Q: What does HSE12 give for ordered In$_{0.5}$Al$_{2.5}$N$_2$P [R3, No. 146]?
A: The calculated lowest direct bandgap is 3.138 eV.

Q: What does PET-OMAD-S (machine-learned potential) give for Ba3Pd3Zn3GaSi2 [Cm]?
A: The polycrystalline transverse sound velocity is 1.747 km/s and the θ$_D$ from elastic constants is 204.9 K.

Task: estimate the PET-OMAD-S (machine-learned potential) result for ordered TaW$_{0.5}$Mo$_{0.5}$C$_2$ [P3m1, No. 156].
Answer: Hill shear modulus 186.0 GPa, Hill Young's modulus E$_H$ 466.2 GPa, c$_{11}$ 519.8 GPa, c$_{12}$ 161.9 GPa, c$_{13}$ 205.4 GPa and c$_{33}$ 686.8 GPa

Q: What does GGA-PBEsol give for Sr$_2$LuAgF$_8$ [I4/mmm, No. 139]?
A: The bulk elastic modulus is 80 GPa.

Q: What does PBEsol+SOC give for In2YSi2 [I4/mmm]?
A: The calculated E$_g$ is 0.00 eV.

Task: estimate the HSE result for FrBiBr6 [R-3].
Answer: calculated E$_g$ 1.21 eV

Q: What does PBEsol+SOC give for Sc$_2$CuGa$_3$ [P3m1, No. 156] (lattice parameters set to Sc$_2$AuGa$_3$ values)?
A: The near-Fermi-level density of states (DOS, window half-width ≈ 0.2 eV) is 0.249 states/eV per atom.

Task: estimate the r²SCAN result for Cs$_2$TeCl$_4$I$_2$ [I4/mmm, No. 139] (at 4.5 GPa) (remark: without LO-TO splitting).
Answer: maximum zone-center phonon frequency (no LO-TO splitting) 288 1/cm

Q: What does optB88-vdW give for BaZnSn [C2/m, No. 12]?
A: The near-Fermi-level density of states (DOS, window half-width ≈ 0.2 eV) is 0.167 states/eV per atom.

Q: What does SevenNet-0 (machine-learned potential) give for MoNiCu [P-6m2, No. 187]?
A: The formation enthalpy is 0.05 eV/atom.

In experiments on unstrained AlSb (zincblende, F-43m), the smallest direct gap is 2.32 eV (77 K, optical).
Task: estimate the evGW0@r²SCAN result for AlSb (aluminium antimonide) (sheared by +1.5% between the [110] and [001] axes).
Answer: calculated lowest direct bandgap 2.534 eV

Q: What does OFR2 give for In7Sn2 [P-31m] (+0.8% biaxial strain in the (11-20) plane)?
A: The total energy per atom referenced to zero strain is 0.663 meV/atom and the direction-averaged in-plane stress σ$_{ip}$ (positive for tension) is 0.576 GPa.

Q: What does PET-OMAD-S (machine-learned potential) give for GaAl2NP2 [P3m1] (+1% biaxial strain in the (0001) plane)?
A: The mean atomic volume is 17.1 Å³ per atom.

Q: What does HSE give for CuTi$_2$P$_3$ [P-4m2, No. 115]?
A: The mean atomic volume is 14.3 Å³ per atom.

In experiments on BeO (P63mc), the volume is 6.90 Å³/atom (diffraction).
Task: estimate the r²SCAN+rVV10 result for BeO (beryllium monoxide) [Pm-3n, No. 223].
Answer: mean atomic volume 8.3 Å³ per atom

Task: estimate the PBEsol+SOC result for Li3UO4 [I4/mmm].
Answer: net spin moment 0.10 μB per atom